{"compound": "BSF", "space_group": "R3m", "method": "PET-MAD-S 1.6+D3(BJ) (machine-learned potential)", "volume [Å³/atom]": 13.6}
{"compound": "Rb3KI4Br2Cl2", "space_group": "P1", "method": "hybrid DFT (HSE06)", "volume [Å³/atom]": 44.4}
{"compound": "BiVNb2", "space_group": "P4/mmm", "method": "OFR2", "volume [Å³/atom]": 18.3}
{"compound": "GaAlCu2Te4", "space_group": "I-4", "method": "PBEsol+U", "volume [Å³/atom]": 26.9}
{"compound": "Al3GaN3P", "space_group": "Amm2", "system": "under 1.5 GPa", "method": "DFT (r2SCAN)", "volume [Å³/atom]": 12.6}
{"compound": "Mg3Cd2S2Te3", "space_group": "R3m", "system": "biaxial ε_∥ = +2%, (0001) plane", "method": "hybrid DFT (HSE06)", "volume [Å³/atom]": 30.8}
{"compound": "BeTe", "space_group": "R-3m", "method": "rev-vdW-DF2", "volume [Å³/atom]": 23.5}
{"compound": "tetragonal TiSrO3", "space_group": "I4/mcm", "method": "WC", "volume [Å³/atom]": 11.9, "experiment": "volume 11.84 Å³/atom (diffraction)"}
{"compound": "Nb5TiC3", "space_group": "R3", "method": "SevenNet-0 (machine-learned potential)", "volume [Å³/atom]": 14.2}
{"compound": "Ra2Rb2S2O", "space_group": "Cm", "method": "DFT-PBEsol", "volume [Å³/atom]": 37.3}
{"compound": "Fe2CoSn3", "space_group": "Cmmm", "method": "DFT-PBEsol", "volume [Å³/atom]": 16.8}
{"compound": "IrW7", "space_group": "Pm-3", "method": "DFT-PBEsol", "volume [Å³/atom]": 15.6}
{"compound": "In3AlSb4", "space_group": "Pm", "method": "DFT-PBEsol", "volume [Å³/atom]": 33.1}
{"compound": "CuCdOS", "space_group": "P4/nmm", "system": "biaxial ε_∥ = +0.75%, (100) plane", "method": "r²SCAN+SOC", "volume [Å³/atom]": 16.4}
{"compound": "AgLaSrGe", "space_group": "F-43m", "method": "WC", "volume [Å³/atom]": 26.5}
{"compound": "Mg2Ge2As3P", "space_group": "C2", "method": "PET-OMAD-S (machine-learned potential)", "volume [Å³/atom]": 23.9}
{"compound": "CsCl-type CoSi", "space_group": "Pm-3m", "system": "-0.5% uniaxial strain along [001]", "method": "hybrid DFT (HSE06)", "volume [Å³/atom]": 10.5}
{"compound": "LiCaAs", "space_group": "I4/mmm", "method": "DFT-PBEsol", "volume [Å³/atom]": 21.2}
{"compound": "GaBiF6", "space_group": "R-3", "system": "biaxial ε_∥ = -1%, (11-20) plane", "method": "PET-OMAD-S (machine-learned potential)", "volume [Å³/atom]": 15.3}
{"compound": "Ag4Se3", "space_group": "I4_1/amd", "method": "DFT-PBEsol", "volume [Å³/atom]": 27.0}
{"compound": "InGaAsSb", "space_group": "P3m1", "method": "DFT (r2SCAN)", "volume [Å³/atom]": 28.9}
{"compound": "Sn7Ge4Si", "space_group": "P3m1", "method": "r²SCAN+SOC", "volume [Å³/atom]": 29.7}
{"compound": "AlGaCaS4", "space_group": "P4/nbm", "method": "PET-OMAD-S (machine-learned potential)", "volume [Å³/atom]": 21.2}
{"compound": "SnPb2Mg2S5", "space_group": "R3m", "system": "under 3 GPa", "method": "DFT (r2SCAN)", "volume [Å³/atom]": 21.7}